According to r2SCAN+rVV10, rhombohedral Na₆SrTh₆F₃₀ (R3̄, rhombohedral) has a net magnetic moment of 0.00 μB/atom.
At the r2SCAN level, monoclinic Sc₉Hf₁₁C₄N₁₆ (C2/m, monoclinic) shows a volume of 11.7 Å³/atom.
According to r2SCAN+D4, rhombohedral Y₂S₃ (R3̄m, rhombohedral) has a volume of 25.6 Å³/atom. When Y2S3 (P21/m) is measured, the volume is 23.57 Å³/atom (293 K, diffraction).
According to r2SCAN, tetragonal Zr₂NbSi₂ (P4/mbm, tetragonal) has an energy above competing phases of -12 meV/atom and a states at Fermi level of 0.36 per eV per atom.
According to r2SCAN, the (010) orthorhombic Ni₂PtAl₃ surface (Cmmm, orthorhombic) (no spin) has a surface energy of 1.88 J/m2.
According to HSE06, Pb4HfTi3O12 (R3m) has a volume of 13.0 Å³/atom.
At the r2SCAN level, monoclinic Ni₇CuGe₄ (Pm, monoclinic) shows a net magnetic moment of 0.00 μB/atom.
According to HSEsol, tetragonal ZnBe₂O₃ (I4̄m2, tetragonal) has a volume of 8.1 Å³/atom.
According to r2SCAN, monoclinic Li₃Sr₂CuSi₂O₈ (P2, monoclinic) has a density of 4.07 g/cm³, an energy above competing phases of 48 meV/atom and a cohesive energy of 5.45 eV/atom.
At the r2SCAN level, Mg3Ni4P4 (Immm) shows a shear modulus of 69 GPa and a Young's modulus of 178 GPa.
At the r2SCAN+rVV10 level, orthorhombic CsBa₃Si₄ (Pmmn, orthorhombic) shows a theoretical band gap of 0.00 eV.
According to r2SCAN, tetragonal MoRe₂Si₅ (P4/mmm, tetragonal) (no spin) has a formation energy of -0.37 eV/atom.